Q: What does DFT-r2SCAN give for NaMnGe (P4/nmm)?
A: The density is 3.84 g/cm³, the energy above competing phases is -19 meV/atom, the cohesive energy is 2.91 eV/atom and the states at Fermi level is 0.39 per eV per atom.

Task: estimate the DFT-r2SCAN result for K2HgGeTe4 (I-42m, tetragonal).
Answer: formation energy -0.64 eV per atom

Task: estimate the DFT-r2SCAN result for Sc2MgIr3 intermetallic (Cmmm, orthorhombic).
Answer: volume 15.9 Å³ per atom

Q: What does r²SCAN+rVV10 give for zincblende CdTe (100)?
A: The surface energy is 0.44 J/m².

Q: What does DFT-r2SCAN give for an interstitial O atom in iridium nitride (IrN2) (P21/c, monoclinic)?
A: The binding energy of one added O atom is -3.63 eV, the volume that one added O atom takes up is 11.2 Å³ and the change of the cell's net moment with one O atom added is 0.00 μB.

Task: estimate the RPBE result for a (10-11) slab of hafnium nitride (Hf4N3) (R3m, rhombohedral).
Answer: adsorption energy of H by RPBE -1.271 eV

Q: What does r²SCAN+rVV10 give for Cu2Ge3O8 (C2/m, monoclinic)?
A: The shear modulus is 80 GPa and the Young's modulus is 206 GPa.

Q: What does DFT-HSE06 give for AgZn3GaSe5 (P1)?
A: The calculated least direct gap is 2.01 eV and the calculated band gap with spin-orbit coupling is 1.92 eV.

Task: estimate the r²SCAN+rVV10 result for stannite Cu2HgSnSe4.
Answer: formation energy -0.32 eV per atom

Q: What does DFT-r2SCAN give for a (111) slab of PtCu2Zn intermetallic (P4/mmm, tetragonal)?
A: The surface energy is 1.52 J/m².

Task: estimate the r²SCAN+rVV10 result for InSiTe3 (0001) (R-3, rhombohedral).
Answer: surface energy 0.14 J/m²

Task: estimate the DFT-r2SCAN result for Mg3Ga2Se6 (R3).
Answer: density 3.90 g/cm³, energy above competing phases 44 meV/atom and cohesive energy 3.45 eV/atom

Q: What does r²SCAN+rVV10 give for lanthanum gallium telluride (LaGaTe2) (R-3m, rhombohedral)?
A: The calculated band gap is 0.58 eV.

Task: estimate the DFT-r2SCAN result for a (001) slab of palladium indium selenide (Pd5InSe2) (I4/mmm, tetragonal).
Answer: adsorption energy of H by r2SCAN 0.39 eV, adsorption energy of OOH by r2SCAN 4.948 eV and adsorption energy of H less that of OOH by r2SCAN -4.56 eV

Q: What does DFT-r2SCAN give for hafnium palladium germanide (HfPdGe) (P21/m, monoclinic) (remark: −2.76 eV and −2.85 eV on other faces)?
A: The adsorption energy of F by r2SCAN is -2.648 eV.

Q: What does r²SCAN+rVV10 give for wurtzite GaP (P63mc, hexagonal)?
A: The formation energy is -0.50 eV per atom.
When GaP (F-43m) is measured, the formation enthalpy is -103.2 kJ/mol (298 K, tin solution calorimetry).

Q: What does DFT-r2SCAN give for Fe7Co4Ga (Cmmm)?
A: The shear modulus is 104 GPa and the Young's modulus is 264 GPa.

Task: estimate the r²SCAN+rVV10 result for CrNi5 (Cmmm).
Answer: volume 10.7 Å³ per atom

Task: estimate the DFT-r2SCAN result for barium lanthanum oxide (BaLa2O4) (Fd-3m, cubic).
Answer: bulk modulus 93 GPa

Q: What does DFT-r2SCAN give for the (100) surface of B2 ScIr (Pm-3m)?
A: The surface energy is 2.29 J/m².

Q: What does r²SCAN+rVV10 give for Ba3Ca4Sn4 (Immm)?
A: The volume is 36.1 Å³ per atom.

Q: What does HSE06 with spin-orbit coupling where it matters, at 300 K give for pyrochlore Bi2Sn2O7 (Fd-3m)?
A: The density-of-states mass of the electrons in HSE06 is 0.46 mₑ.

Task: estimate the r²SCAN+rVV10 result for rocksalt YAs.
Answer: surface energy of the lowest termination of the easiest face 0.90 J/m² and work function of the lowest termination of the easiest face 4.01 eV

Task: estimate the DFT-r2SCAN result for mercury beryllium sulfide (HgBeS2) (I-42d, tetragonal).
Answer: shear modulus 35 GPa and Young's modulus 91 GPa

Task: estimate the r²SCAN+rVV10 result for Li2InBi intermetallic (Fm-3m, cubic).
Answer: shear modulus 24 GPa and Young's modulus 58 GPa

Q: What does DFT-r2SCAN give for strontium gold selenide (SrAu2Se2) (I41/amd, tetragonal) (remark: with spin-orbit coupling)?
A: The energy above competing phases is 57 meV/atom.

Task: estimate the DFT-HSE06 result for erbium magnesium telluride (Er2MgTe4) (Fd-3m, cubic) (remark: 4f levels left out).
Answer: calculated least direct gap 1.29 eV and calculated band gap with spin-orbit coupling 0.99 eV

Q: What does DFT-r2SCAN give for holmium rhodium antimonide (HoRh6Sb4) (P-6m2, hexagonal)?
A: The formation energy is -0.63 eV per atom.

Q: What does DFT-r2SCAN give for Fe7Pt intermetallic (Im-3m, cubic)?
A: The shear modulus is 83 GPa and the Young's modulus is 218 GPa.

Q: What does the study of a defect in HSE06 (with r²SCAN+rVV10's lattice and size correction) give for an interstitial Mg atom in Ag2ZnSnTe3S (Cm, monoclinic)?
A: The defect's donor level by HSE06, below the conduction-band bottom is 0.33 eV and the defect's deepest level by HSE06, from the nearer band edge is 0.23 eV.

Q: What does the study of a defect (r²SCAN+rVV10, against HSE06's band edges) give for interstitial F in stannite Cu2ZnSiTe4 (I-42m)?
A: The defect's formation energy in mid-gap, under the growth that favours it is 1.32 eV and the interstitial's formation energy in mid-gap, from its element is -2.92 eV.

Task: estimate the DFT-r2SCAN result for AgZn2AlS4 (I-42m).
Answer: density 4.02 g/cm³, energy above competing phases 13 meV/atom and cohesive energy 3.58 eV/atom